Simulation summary

According to DFT-LDA, wurtzite InSb (uniaxially strained by +0.75% along [0001]) has an average volume per atom of 34 Å³/atom. As measured, unstrained InSb (F-43m) has a volume of 33.98 Å³/atom (diffraction).
According to PET-OMat-S (machine-learned potential), ordered Al₀.₅Ga₀.₅Pt (I4/mmm) has an average volume per atom of 15 Å³/atom.
According to HSE06 hybrid DFT, TiIrPtNi (Pmmm) (remark: doubtful: the cells may be in different spin or electronic states, so their differences needn't come from the stated change) has an average volume per atom of 13 Å³/atom.
At the DFT (PBEsol) level, Cd₂SnSiAs₄ (I4̄2m) (uniaxially strained by +2.4% along [100]) shows an average volume per atom of 26 Å³/atom.